How well do first-principles methods describe C6H12N2O7P2 (P-1)?

Volume: calculated: r²SCAN+rVV10 9.02 Å³/atom | experiment: 9.36 Å³/atom (293 K, diffraction)